Calculated properties

α-PbO2-type germania by PBEsol => heat of formation -1.73 eV per atom [observed: GeO2 (P3121): formation enthalpy -550 kJ/mol (298 K, thermochemical tables)]
ordered In0.6Ga0.4Te0.6Se0.4 (C2/m) by PBEsol (remark: doubtful: it includes the strain energy of another functional's geometry) => heat of formation -0.30 eV per atom
Ni3Sn4 (C2/m) by PBE (remark: doubtful: it includes the strain energy of another functional's geometry) => heat of formation -0.10 eV per atom [observed: formation enthalpy -168 kJ/mol]
Hf2TiCN2 (P-3m1) by PBEsol (remark: doubtful: it includes the strain energy of another functional's geometry) => heat of formation -1.58 eV per atom
Ga2AlBAs4 (Pm) by PET-MAD-S 1.6 (machine-learned potential) => heat of formation -0.29 eV per atom
Zr4CN (Cmmm) by PW91 (remark: doubtful: it includes the strain energy of another functional's geometry) => heat of formation -0.97 eV per atom
LiGaO2 (lithium gallate) (Pna21) by r2SCAN => heat of formation -2.25 eV per atom
ordered Al0.75In0.25P0.5As0.25Sb0.25 (Pmm2) by PBE => heat of formation -0.36 eV per atom
ordered W0.5Mo0.5Se1.75Te0.25 (Pm), 2D sheet, 1-layer slab by MACE-MPA-0+D3(BJ) (machine-learned potential) => heat of formation -0.49 eV per atom
LaLuAl2O6 (R3) by SevenNet-l3i5 (machine-learned potential) => heat of formation -3.30 eV per atom
orthorhombic molybdenum(VI) oxide, 2D sheet, 1-layer slab by rev-vdW-DF2 => heat of formation -2.05 eV per atom
LiS (lithium disulfide) (P63/mmc) by MACE-MPA-0 (machine-learned potential) => heat of formation -0.92 eV per atom
CsSnICl2 (P4/mmm) by PET-OMAD-S (machine-learned potential) => heat of formation -1.34 eV per atom
ZnGeBr6 (R3) by LDA (remark: doubtful: it includes the strain energy of another functional's geometry) => heat of formation -0.88 eV per atom
fluorite-type PtGa2 by PET-MAD-S 1.6 (machine-learned potential) => heat of formation -0.63 eV per atom
Li2CdSiO4 (Pmm2) by PBEsol => heat of formation -1.99 eV per atom